DFT results

Task: estimate the HSE06 result for Ca6ZrSe8 (space group Fm-3m) (at 2 GPa).
Answer: calculated minimum direct band gap 2.471 eV

Task: estimate the HSE06 result for LaSbO₄ (space group C2/c, monoclinic).
Answer: calculated minimum direct band gap 4.160 eV

Q: What does GW (G0W0 from r²SCAN) give for PbHg3TeSe3 (space group Cm)?
A: The calculated minimum direct band gap is 1.503 eV.

Q: What does LDA give for SrAg₂PbCl₆ (space group R-3, rhombohedral)?
A: The calculated minimum direct band gap is 3.141 eV.

Task: estimate the N12-SX result for Mg₂ZnAs₂ (space group P3m1, trigonal).
Answer: calculated minimum direct band gap 1.431 eV

Task: estimate the GW (G0W0 from r²SCAN) result for Ga4C3 (space group R-3m).
Answer: calculated minimum direct band gap 2.054 eV

Task: estimate the HSE06 result for ordered Ga₀.₅Al₀.₅N (space group Pmmn, orthorhombic) (at a pressure of 8 GPa).
Answer: calculated minimum direct band gap 4.095 eV

Task: estimate the LDA result for K2BiIO6 (space group Fm-3m).
Answer: calculated minimum direct band gap 1.639 eV

Q: What does HSE06 give for Ba4Ge2SeS7 (space group P1) (on the lattice of Ba4Si2SeS7)?
A: The calculated minimum direct band gap is 3.202 eV.

Task: estimate the GW (G0W0 from HSE06) result for GaAl₅SbAs₅ (space group P3m1, trigonal) ((0001)-plane biaxial strain: -4.5%, cell clamped out of plane).
Answer: calculated minimum direct band gap 1.675 eV

Task: estimate the HSE06 result for SrHSCl (space group P6₃mc, hexagonal).
Answer: calculated minimum direct band gap 5.204 eV

Q: What does PBEsol give for BaS₃ (space group P-42₁m, tetragonal) ((001)-plane biaxial strain: +1.5%, cell clamped out of plane)?
A: The calculated minimum direct band gap is 1.322 eV.
When BaS3 (P-421m) is measured, the optical gap is 2.6 eV (give or take 0.1, at room temperature, from a Tauc plot of transmittance, on a polycrystalline film).

Q: What does HSE06 give for antifluorite K₂Te (uniaxially strained by +1.5% along [001])?
A: The calculated minimum direct band gap is 2.932 eV, the energy relative to the unstrained structure is 0.588 meV atom⁻¹ and the axial stress under uniaxial loading (tensile positive) is 0.289 GPa.

Q: What does DD-r²SCANH give for baddeleyite-type TiO₂ (space group P2₁/c, monoclinic) (+3% shear deformation between [100] and [010])?
A: The calculated minimum direct band gap is 4.062 eV.
Experimentally, unstrained TiO2 (anatase, I41/amd) has a smallest direct gap of 3.5 eV.

Task: estimate the DD-r²SCANH result for β-Al₂TiO₅ (biaxially strained by +1.5% in the (100) plane).
Answer: calculated minimum direct band gap 6.192 eV

Task: estimate the HSE06 result for B₄N₂PAs (space group P3m1, trigonal) (remark: doubtful).
Answer: calculated minimum direct band gap 0.614 eV